Simulation summary

When pyrite-type CdSe2 (space group Pa-3) is calculated with DFT-PBEsol, the volume is 24.1 Å3/atom.

We ran DFT-PBEsol on the gallium aluminum nitride Ga₂AlN₃ (space group P3m1) (-3% uniaxial strain along [11-20]) and found that its volume is 10.9 Å3/atom.

We ran DFT-PBE on Ge₉Si (space group R3m) (-1.5% biaxial strain in the (10-10) plane) and found that its volume is 22.9 Å3/atom.

When the tantalum aluminum carbide Ta₅Al₂C₃ (space group R3̄m) (at 8 GPa) is calculated with SevenNet-l3i5 (machine-learned potential), the volume is 13.3 Å3/atom.

When the iridium manganese oxide IrMnO₄ (space group Cmmm) is calculated with PET-OMat-S (machine-learned potential) (remark: not the ground state), the volume is 11.2 Å3/atom.

We ran MACE-MPA-0 (machine-learned potential) on the lithium copper tantalum oxide LiCuTa₂O₆ (space group R32) and found that its volume is 11.2 Å3/atom.

When BaSrTi2O6 (space group Pmm2) (-0.5% biaxial strain in the (100) plane) is calculated with rigid-ion Morse (force field) (remark: doubtful), the volume is 12.4 Å3/atom.

We ran PET-OMAD-S (machine-learned potential) on Sr6CN2Te (space group P4/mmm) and found that its volume is 25.1 Å3/atom.

We ran PET-MAD-S 1.6 (machine-learned potential) on In₄AlGa₃N₇P (space group Pm) and found that its volume is 14.2 Å3/atom.

When wurtzite ZnSe is calculated with SevenNet-0 (machine-learned potential), the volume is 23.7 Å3/atom. In the lab, it shows a volume of 22.39 Å³/atom (diffraction).

We ran optB86b-vdW on the Ta-Al compound TaAl (space group P6̄m2) and found that its volume is 17.1 Å3/atom.

When the potassium lanthanum zirconium oxide KLaZr₂O₆ (space group Amm2) is calculated with MACE-MPA-0 (machine-learned potential), the volume is 14.7 Å3/atom.

We ran DFT-PBEsol on GaB₄P₅ (space group Cm) (+1.2% biaxial strain in the (001) plane) and found that its volume is 13.2 Å3/atom.

We ran DFT-PBEsol on ZnAl2Se4 (space group Fd-3m) and found that its volume is 21.0 Å3/atom. Experiment gives ZnAl2Se4 (I-4) a volume of 23.58 Å³/atom (diffraction).

We ran DFT-r2SCAN on the Ta-Nb-W compound Ta₂NbW₃ (space group Cmmm) (-2% biaxial strain in the (001) plane) and found that its volume is 16.6 Å3/atom.

When In₂Ga₂PSbAs₂ (space group C2) (at 2 GPa) is calculated with CHGNet 0.3.0 (machine-learned potential), the volume is 25.9 Å3/atom.